Simulation summary

Crystal & Space group & System & Functional & Remark & Result & measured \\
\hline
InSb (indium antimonide) & P3m1 & substitutional As impurity at the Sb site, 1 in 18 & DFT-PBEsol & - & lattice parameter along the a axis 4.582 Å; c-axis length 7.545 Å; average nearest-neighbor distance at the 4-coordinate dopant site 2.679 Å; per-atom volume change ΔV/V_0 -1.179 % & - \\
Dy2TaNbO8 & P2 & - & MACE-MPA-0 (machine-learned potential) & - & Hill shear modulus 64.36 GPa; E_VRH 168.6 GPa; Γ-point frequency of the computational cell's topmost phonon branch 768.2 cm-1; alloy formation enthalpy from the P2/c parent compounds DyTaO4 and DyNbO4 0.836 meV/atom; Poisson's ratio (Voigt–Reuss–Hill average) 0.310; polycrystalline longitudinal elastic wave velocity v_l 5.410 km/s & - \\
SnSi4C3Ge2 & Cm & neutral Ge interstitial, 30-atom cell & AM05 & - & density of states N(E) averaged over approximately E_F ± 0.4 eV 0.193 states/eV per atom & - \\
TiPdSi(110) slab & F-43m & 8.2 Å film & WC & - & electron affinity 3.74 eV & - \\
SiC3 & Imm2 & - & GFN1-xTB (tight binding) & - & K_0 301 GPa & - \\
SnSi4C5 & Cm & - & DFT-PBEsol & - & lattice parameter along the a axis 10.54 Å; b 3.172 Å; c-axis length 7.794 Å & - \\
LaYO3 & P1 & neutral H interstitial, 30-atom cell, from the pure elements & DFT-PBE & - & formation energy 2.02 eV & - \\
rutile iron(II) fluoride & P42/mnm & - & DFT (r2SCAN) & - & largest atomic spin magnetic moment 3.683 Bohr magnetons & ordered moment = 4.05 μB (rutile, powder, for Fe, neutron diffraction) \\
Mg3Zn2O5 & I4/mmm & (110) surface, 6.4 Å film & MACE-MPA-0 (machine-learned potential) & - & surface formation energy 0.75 J/m² & - \\
GaAl2BN4 & Pm & neutral Ga vacancy, 32-atom cell & r²SCAN0 & doubtful & computed width of the largest electronic gap close to E_F 1.568 eV & - \\
Hf3ZrN4 & Pm-3m & substitutional Sn impurity at the Zr site, 1 in 4 & DFT-PBE & - & substitution energy E_sub 6.19 eV & - \\
NbC (niobium monocarbide) & F-43m & - & DFT-PBEsol & - & volume 13.8 Å³/atom & NbC (Fm-3m): volume = 11.16 Å³/atom (diffraction) \\